Calculated properties

| Compound | Symmetry | System | lab value | Theory | Volume [Å³ per atom] |
|---|---|---|---|---|---|
| LaY$_3$Ge$_2$Mo$_2$O$_{16}$ | C2 | - | - | DFT-r2SCAN | 12.3 |
| Zn$_3$MgS$_2$Te$_2$ | R3m | - | - | PET-MAD-S 1.6 (machine-learned potential) | 24.9 |
| C$_{14}$H$_{18}$Au$_2$Cl$_4$N$_2$ | C2/m | - | volume = 11.88 Å³/atom (298 K, diffraction) | r2SCAN+D3(BJ) | 11.0 |
| LaAgInGa2 | Imm2 | - | - | DFT-r2SCAN | 22.2 |
| TaGe | Cmmm | - | - | DFT-r2SCAN | 19.3 |
| RhZnTi$_4$ | P4/nmm | uniaxial strain ∥ [110]: +0.75% | - | PET-OMAD-S (machine-learned potential) | 15.3 |
| Zr3Fe2Cu | P4/mmm | - | - | DFT-PBEsol | 15.8 |
| CaNbVO6 | P-1 | P-1 order with 33% unlike pairs | - | DFT-r2SCAN | 13.2 |
| Al$_4$RuCr$_3$ | P4/mmm | - | - | DFT-PBEsol | 13.5 |
| Sc$_2$Y$_2$O | P4/mmm | external pressure of 6 GPa | - | MACE-MPA-0 (machine-learned potential) | 20.5 |
| Al$_6$Si$_5$ | R-3c | - | - | DFT-HSE06 | 19.1 |
| AlAu$_2$Zr | P6$_3$/mmc | - | - | EAM (force field) | 20.2 |
| Al4Ga2LuP7 | Imm2, #44 | 0.5 GPa | - | DFT-PBEsol | 21.3 |
| Ta$_2$Li$_2$Se$_3$S | P3m1 | - | - | DFT-PBEsol | 17.0 |
| Ti$_2$Te$_3$ | R-3 | under biaxial strain of -1.5% in the (10-10) plane | - | PET-OMat-S (machine-learned potential) | 25.1 |
| WMg$_3$N$_4$ | C2/m | under biaxial strain of +0.5% in the (001) plane | - | DFT-r2SCAN | 12.1 |
| CrIBr$_2$ | C2 | AFM, alternating (001) planes | - | rVV10 | 29.9 |
| FeB | P-6m2 | uniaxial strain ∥ [1-100]: -0.75% | unstrained FeB (Pnma): volume = 8.23 Å³/atom (300 K, diffraction) | DFT-PBEsol | 7.9 |
| TaNbPb$_2$O$_6$ | P4/mmm | external pressure of 4 GPa | - | MACE-MPA-0 (machine-learned potential) | 13.6 |
| Ti4MnAu3 | P4/mmm | - | - | DFT-r2SCAN | 16.0 |
| WSBr$_4$ | P-1 | external pressure of 1 GPa | WSBr4 (P21/c) at ambient pressure: volume = 29.21 Å³/atom (diffraction) | rev-vdW-DF2 | 27.0 |
| SnO2 | P21/c | - | SnO2 (P42/mnm): volume = 11.97 Å³/atom (diffraction) | DFT-r2SCAN | 13.9 |
| W$_2$Hf$_3$C$_2$N$_3$ | R3m | - | - | MACE-MPA-0 (machine-learned potential) | 11.3 |
| Ni8CuAu3 | P-6m2 | at 1.5 GPa | - | DFT-PBEsol | 12.3 |
| CTe$_2$ | Pbcn | under biaxial strain of +2.4% in the (001) plane | - | rVV10 | 34.6 |
| ZnCdCa$_2$Se$_4$ | Amm2 | - | - | DFT-r2SCAN | 30.3 |
| Sc$_2$YLa$_3$O$_6$ | C2/m | uniaxial strain ∥ [001]: +0.5% | - | DFT-r2SCAN | 20.0 |
| Hf4C2AsS | P-6m2 | - | - | MACE-MPA-0 (machine-learned potential) | 15.4 |
| In$_2$AgNaSe$_4$ | Ama2 | - | - | DFT-PBEsol | 28.6 |
| FeRu$_2$Ti$_3$ | P4/mmm | external pressure of 12 GPa | - | DFT-PBEsol | 12.9 |
| Ga4Al3P4As3 | R3m | - | - | DFT-r2SCAN | 21.4 |
| Ge$_6$SnSSe$_6$ | R3m | - | - | HISS | 24.1 |